Computed values

## (10-10) InZr2C MAX phase surface, t_film = 5.8 Å
GGA-PBEsol results
calculated band gap: 0.0 eV

## (100) ordered SrHf0.5Zr0.5O3 surface (I4/m, No. 87), t_film = 11.5 Å
r²SCAN results
calculated band gap: 4.5 eV

## CrSiTe3 (R-3), sheet, 2 layers
rev-vdW-DF2 results
calculated band gap: 0.5 eV
measured: bulk CrSiTe3 (layered rhombohedral R-3): band gap 0.4 eV (single crystal, 300 K, UV-visible absorption)

## Ga2InPAs2 (I-4m2, No. 119)
HSE06@PBE results
calculated band gap: 1.1 eV